DFT results

monoclinic Sc₄AlGaN₆ [C2/m, No. 12] (biaxially strained by +0.8% in the (001) plane) was studied in PBEsol, where its lowest zone-center optical phonon frequency (negative if imaginary) equals 65.04 1/cm, its mean electronic dielectric constant ε∞ equals 9.473 and its direction-averaged n(0) equals 3.078. Within PET-OMat-S (machine-learned potential), Na2La2Ti3O10 [I4/mmm] (at 4 GPa) is found to have an atomic volume of 12.3 A^3/atom. When Na2La2Ti3O10 (I4/mmm) at ambient pressure is measured, the volume is 12.36 Å³/atom (diffraction).